Simulation summary

ScGaN2 (P3m1), -3% biaxial strain in the (0001) plane by PBEsol → elastic constant C33 267.6 GPa, elastic constant C44 34.07 GPa, energy relative to the unstrained cell 18.83 meV/atom, mean in-plane stress, positive in tension -8.201 GPa, Poisson's ratio (Hill average) 0.363, longitudinal speed of sound in a polycrystal 7.281 km/s
In₂AlAs₃ (P3m1, #156) by PBEsol → elastic constant C33 114.8 GPa, elastic constant C44 26.30 GPa, Poisson's ratio (Hill average) 0.287, Vickers hardness (empirical estimate) 4.539 GPa, longitudinal speed of sound in a polycrystal 4.461 km/s, transverse speed of sound in a polycrystal 2.439 km/s
chalcopyrite MgGeAs₂ by PBEsol → elastic constant C33 67.42 GPa, elastic constant C44 36.25 GPa, Poisson's ratio (Hill average) 0.310, longitudinal speed of sound in a polycrystal 4.660 km/s, transverse speed of sound in a polycrystal 2.445 km/s, elastic Debye temperature 279.7 K
GaBAs2 (R3m), -0.75% biaxial strain in the (0001) plane by PBEsol → elastic constant C33 234.1 GPa, elastic constant C44 58.43 GPa, energy relative to the unstrained cell 1.629 meV/atom, mean in-plane stress, positive in tension -1.593 GPa, Poisson's ratio (Hill average) 0.223, longitudinal speed of sound in a polycrystal 5.871 km/s
wurtzite AlN, under 20 GPa pressure by PBEsol → elastic constant C33 398.4 GPa, elastic constant C44 116.0 GPa, Poisson's ratio (Hill average) 0.313, longitudinal speed of sound in a polycrystal 11.06 km/s, transverse speed of sound in a polycrystal 5.769 km/s, elastic Debye temperature 903.8 K [observed: AlN (P63mc) at ambient pressure: C33 388.5 GPa (single crystal, ultrasonic pulse-echo), Poisson's ratio 0.25 (ceramic, hot-pressed), longitudinal speed of sound 10500 m/s (ceramic); AlN (hexagonal, P63mc) at ambient pressure: C44 118 GPa (single crystal, 298 K); AlN (wurtzite, P63mc) at ambient pressure: transverse speed of sound 6333 m/s, Debye temperature 950 K (0 K, calorimetric)]
Cd₂SSe (P3m1, #156) by PBEsol → elastic constant C33 88.30 GPa, elastic constant C44 13.63 GPa, Poisson's ratio (Hill average) 0.371, longitudinal speed of sound in a polycrystal 3.841 km/s, transverse speed of sound in a polycrystal 1.739 km/s, elastic Debye temperature 195.8 K
GaBP2 (P-4m2), +3% biaxial strain in the (001) plane by PBEsol → elastic constant C33 190.6 GPa, elastic constant C44 96.01 GPa, energy relative to the unstrained cell 18.05 meV/atom, mean in-plane stress, positive in tension 5.982 GPa, Poisson's ratio (Hill average) 0.188, longitudinal speed of sound in a polycrystal 7.457 km/s
GeC (R-3m, #166), uniaxial [0001] strain of +2.4% by PBEsol → elastic constant C33 357.0 GPa, elastic constant C44 93.58 GPa, energy relative to the unstrained cell 8.475 meV/atom, uniaxial stress, positive in tension 9.199 GPa, Poisson's ratio (Hill average) 0.160, longitudinal speed of sound in a polycrystal 7.515 km/s
Zr₂TaNbN₄ (P-6m2, #187) by PBEsol → elastic constant C33 598.7 GPa, elastic constant C44 147.0 GPa, Poisson's ratio (Hill average) 0.262, longitudinal speed of sound in a polycrystal 7.441 km/s, transverse speed of sound in a polycrystal 4.224 km/s, elastic Debye temperature 628.0 K
rhombohedral GeTe by PBEsol → elastic constant C33 56.54 GPa, elastic constant C44 41.00 GPa, Poisson's ratio (Hill average) 0.197, longitudinal speed of sound in a polycrystal 3.731 km/s, transverse speed of sound in a polycrystal 2.293 km/s, elastic Debye temperature 253.8 K [observed: Poisson's ratio 0.27 (resonant ultrasound spectroscopy at room temperature), longitudinal speed of sound 3.3 km/s (polycrystal, resonant ultrasound spectroscopy), transverse speed of sound 1.959 km/s (rhombohedral, ceramic, 300 K, ultrasonic flaw detector), Debye temperature 166 K (calorimetric, from liquid-helium-range heat capacity)]
BaHgO₂ (R-3m, #166), -1% biaxial strain parallel to (0001) by PBEsol → elastic constant C33 149.8 GPa, elastic constant C44 4.72 GPa, energy relative to the unstrained cell 1.100 meV/atom, mean in-plane stress, positive in tension -0.672 GPa, Poisson's ratio (Hill average) 0.402, longitudinal speed of sound in a polycrystal 3.243 km/s
AlH₃ (R-3c, #167), under 3 GPa pressure by PBEsol → elastic constant C33 142.5 GPa, elastic constant C44 65.26 GPa, Poisson's ratio (Hill average) 0.117, longitudinal speed of sound in a polycrystal 8.652 km/s, transverse speed of sound in a polycrystal 5.701 km/s, elastic Debye temperature 950.3 K